Simulation summary

According to PBE, ZrTi5N6 in C2/m, monoclinic has a unit-cell parameter a of 13.33 Å, a lattice parameter b of 3.052 Å, a unit cell dimension c of 6.106 Å, a volumetric mass density of 5.698 g/cm3, an average nearest-neighbor distance of 2.105 Å and a conventional-cell β of 103.3 deg.

According to LDA, the (10-10) facet of ThRhAl in P-62m, hexagonal (film 18.4 angstroms in thickness) (remark: doubtful: it includes the strain energy of another functional's geometry) has a surface energy γ of 1.73 J/m2.

At the PBE+D3(BJ) level, a sheet of HfSSe in P3m1 (1 layer) shows a calculated band gap E_g of 0.73 eV.

In the lab, HfO2 (phase not stated) shows an electron affinity of 2.5 eV. According to HSE06@PBE, the (001) facet of rutile HfO2 in P42/mnm, tetragonal (film 9.6 angstroms in thickness) has a CBM depth below vacuum of 1.73 eV.

According to PBE, a neutral F interstitial in Rb2IrF6 in P-3m1 (27-atom cell) (remark: doubtful) has an average DOS within approximately ±0.4 eV of the Fermi level of 0.302 states/eV per atom and a spin polarisation in the vicinity of the Fermi level of -76.94 %.

According to AM05, LiMgOs2O6 in R32, rhombohedral (remark: doubtful: the cell and its end members may not have kept one structure) has an alloy formation enthalpy from the R-3c parent compounds LiOsO3 and MgOsO3 of -6.734 meV per atom.

According to RPBE, the (010) surface of GaNbO4 in Cmmm (13.4 Å film) has an ionization energy of 6.97 eV.

According to HSE06@PBE, GeSi2N4 in Imma has a calculated largest gap near E_F of 3.144 eV and a calculated energy gap between occupied and unoccupied states of 3.144 eV.

In experiments on BN (hexagonal (layered), P63/mmc), the smallest direct gap is 6.42 eV (film, 300 K, photocurrent excitation spectroscopy). At the LDA level, an atomically thin sheet of r-BN in R3m, rhombohedral (4-layer stack) shows a calculated E_g (direct) of 4.081 eV.

At the PBEsol level, N substituting for O (site 2 of 3) in MgSO4 in Pnma (6.25% N) shows a unit-cell parameter a of 8.646 Å, a lattice parameter b of 6.713 Å, a unit cell dimension c of 4.780 Å, a mean nearest-neighbor distance d_NN of the dopant site of 1.561 Å and a lattice volume change on a per-atom basis of 1.660 %.

At the PBE level, the point defect Cd_{In} in ordered In0.5Al0.5Sb in R3m, rhombohedral (substituted fraction x = 1/7) shows a unit-cell parameter a of 4.526 Å, a unit cell dimension c of 22.33 Å, an average distance from the impurity site to the 4 nearest atoms of 2.802 Å and a lattice volume change on a per-atom basis of -0.415 %.

According to PBEsol, the neutral point defect V_{O} (site 3 of 4) in TaNbP2O10 in P4mm, tetragonal (28-site supercell) (remark: doubtful: the moment doesn't fit the electron count, so bands are partly filled on this k-mesh) has a net spin magnetic moment per cell of 1.333 μ_B and a largest on-site spin moment of 0.285 μ_B.

According to WC, the (110) facet of VNbO4 in I41md, tetragonal (film 9.4 angstroms in thickness) has a magnetic moment of 0.33 μB per atom.

At the HSE06 level, the (11-20) facet of ordered MgTe0.25Se0.75 in R3m, rhombohedral (film 8.7 angstroms in thickness) shows a CBM depth below vacuum of 3.24 eV.

At the PBEsol level, the (101) facet of Li4WO4 in I4/m, tetragonal (film 11.6 angstroms in thickness) shows a work function φ of 2.88 eV.

At the PBEsol level, La2BiO2 in I4/mmm, tetragonal shows an average DOS within approximately ±0.4 eV of the Fermi level of 0.169 states/eV per atom.